DFT results

[MACE-MPA-0 (machine-learned potential)] ordered Mg0.5Zn1.5CoSi in P3m1: volume = 13.8 Å³ per atom
[DFT-r2SCAN] TiCrMo2C2N2 in P3m1, m/n superlattice, m = 1, n = 1: volume = 9.7 Å³ per atom
[WC] ordered Sn0.5Ge0.5O2 in Cmmm: volume = 10.8 Å³ per atom
[DFT-r2SCAN] BaCa2Zn2Cd2 in R-3m: volume = 30.1 Å³ per atom
[DFT-PBEsol] CoCuF4 in P-421m, 2 + 2 superlattice: volume = 11.2 Å³ per atom
[DFT-PBEsol] Ti3GeN in Cmcm: volume = 13.1 Å³ per atom
[DFT-PBEsol] La2CoPdGe4Si2 in P4mm, m/n superlattice, m = 1, n = 1: volume = 18.3 Å³ per atom
[AM05] SrAuAs in P6_3/mmc: volume = 24.2 Å³ per atom
[SevenNet-0 (machine-learned potential)] Mg2LaSmCu4 in P-3m1, 2 + 2 superlattice: volume = 20.1 Å³ per atom
[r2SCAN+SOC] WBC in P2/c, m/n superlattice, m = 2, n = 2: volume = 9.0 Å³ per atom
[DFT-r2SCAN] TaTiSi2 in P2_1/m, m/n superlattice, m = 4, n = 4: volume = 14.9 Å³ per atom
[DFT-r2SCAN] Ba2Sr3Pt in Immm: volume = 50.8 Å³ per atom
[DFT-r2SCAN] TiRh2 in C2/m: volume = 14.3 Å³ per atom
[DFT-r2SCAN] CeSnO4 in R-3m, 2 + 2 superlattice: volume = 12.2 Å³ per atom
[mBEEF] HfNbCS in P-6m2: volume = 14.0 Å³ per atom
[DFT-PBEsol] Y2SiGe in C2/m, 4 + 4 superlattice: volume = 21.5 Å³ per atom
[DFT-PBEsol] RhAl2Cu2 in P4/n, 2 + 2 superlattice: volume = 13.0 Å³ per atom
[HSE12] Rh3Mg2In in P4/mmm: volume = 15.2 Å³ per atom
[PET-OMat-S (machine-learned potential)] CuRuAl2 in P4/mmm, m/n superlattice, m = 4, n = 4: volume = 13.4 Å³ per atom
[DFT-PBEsol] MgCd2Al in Cmcm: volume = 20.0 Å³ per atom
[MACE-MPA-0 (machine-learned potential)] AgAuAl2 in Pm, 3 + 3 superlattice: volume = 17.3 Å³ per atom
[EAM (force field)] Pd2Pt2CoNi in P4mm, m/n superlattice, m = 1, n = 1: volume = 13.5 Å³ per atom
[DFT-PBEsol] ScPd in Pm-3m: volume = 17.4 Å³ per atom [experiment: volume 17.69 Å³/atom (diffraction)]
[DFT-PBEsol] α-Ta: volume = 17.7 Å³ per atom [experiment: volume 18.01 Å³/atom (diffraction)]